Calculated properties

| Compound | Space group | Case | Functional | Cell volume per atom [Å³/atom] | observed |
|---|---|---|---|---|---|
| MnZn3 intermetallic | P4/mmm | (100) plane strained biaxially by +1.5% | DFT (PBE) | 14.0 | unstrained MnZn3 (Pm-3m): volume = 14.38 Å³/atom (diffraction) |
| ZrSSe | P3m1 | - | r2SCAN+rVV10 | 24.3 | - |